Simulation summary

Compound & Space group & Case & Method & Volume [Å³/atom] & expt. \\
\hline
K₅NaTe₃ & P6̄2m & - & SevenNet-0 (machine-learned potential) & 44 & - \\
NbV & Cmmm & under biaxial strain of +1.2% in the (010) plane & LAK & 17 & - \\
NaCl & - & - & CHGNet 0.3.0 (machine-learned potential) & 23 & volume 22.43 Å³/atom (diffraction) \\
TaNbO₄ & Cmmm & at 4 GPa & PBE & 12 & - \\